Computed values

Q: What does SevenNet-0 (machine-learned potential) give for LaYAl2O6 (P4/mmm)?
A: The incompressibility is 193 GPa.

Q: What does SevenNet-l3i5 (machine-learned potential) give for In5SbAs4 (Cm)?
A: The incompressibility is 45 GPa.

Task: estimate the GFN1-xTB (tight binding) result for PbSi7 (Pm).
Answer: incompressibility 65 GPa

Q: What does PBE+D3(BJ) give for In4Se3S (P3m1)?
A: The incompressibility is 29 GPa.

Task: estimate the MACE-MPA-0 (machine-learned potential) result for In3PAs2 (C222).
Answer: incompressibility 58 GPa

Task: estimate the GGA-PBEsol result for RuIrGeSi (P4mm).
Answer: incompressibility 241 GPa

As measured, WO3 (P21/c) has a bulk modulus of 27 GPa.
Q: What does revPBE give for h-tungstic oxide (P6/mmm)?
A: The incompressibility is 171 GPa.

Task: estimate the SevenNet-0 (machine-learned potential) result for MgHgZnTe3 (Cm).
Answer: incompressibility 37 GPa

Q: What does GGA-PBE give for SnSi7 (P-43m) (on the lattice of GeSi7)?
A: The incompressibility is 102 GPa.

Q: What does MACE-MPA-0 (machine-learned potential) give for Y2TaNbO8 (C2)?
A: The incompressibility is 141 GPa.

Q: What does SevenNet-l3i5 (machine-learned potential) give for Sr2GaNbO6 (P4/mmm)?
A: The incompressibility is 153 GPa.

Task: estimate the PET-MAD-S 1.6 (machine-learned potential) result for Ta2SeS (P-6m2).
Answer: incompressibility 154 GPa

Task: estimate the MACE-MPA-0 (machine-learned potential) result for HgCdSTe (P3m1).
Answer: incompressibility 39 GPa

Task: estimate the SevenNet-0 (machine-learned potential) result for TaNbC2 (P4/mmm).
Answer: incompressibility 307 GPa

In experiments on Cu (Fm-3m), the bulk modulus is 140 GPa (cold-drawn).
Q: What does GGA-PBEsol give for Cu (copper) (Fm-3m)?
A: The incompressibility is 170 GPa.

Q: What does MACE-MPA-0 (machine-learned potential) give for Hf3Zr2N5 (I4/mmm)?
A: The incompressibility is 267 GPa.

Experimentally, WN (P-6m2) has a bulk modulus of 383 GPa.
Q: What does PET-OMat-S (machine-learned potential) give for WN (tungsten mononitride) (P63mc)?
A: The incompressibility is 300 GPa.

Task: estimate the PET-OMat-S (machine-learned potential) result for cubic perovskite BaMoO3.
Answer: incompressibility 150 GPa

Task: estimate the LDA result for Bi3Sb5 (R3m).
Answer: incompressibility 46 GPa

Measurements on LiBr (Fm-3m) find a bulk modulus of 23.52 GPa (298 K, isothermal).
Task: estimate the GGA-PBEsol result for B1 lithium bromide.
Answer: incompressibility 29 GPa

Q: What does GGA-PBEsol give for AgAu3O2 (R-3m)?
A: The incompressibility is 77 GPa.

In experiments on Bi2Te3 (R-3m), the bulk modulus is 28.1 GPa (powder, equation-of-state fit below 3.2 GPa).
Q: What does PET-OMat-S+D3(BJ) (machine-learned potential) give for Bi2Te3 (bismuth(III) telluride) (R-3m)?
A: The incompressibility is 41 GPa.

Q: What does MACE-MPA-0 (machine-learned potential) give for GeSi3 (R-3m)?
A: The incompressibility is 81 GPa.

Task: estimate the PET-OMAD-S (machine-learned potential) result for CuCo2AlO4 (C2/m).
Answer: incompressibility 189 GPa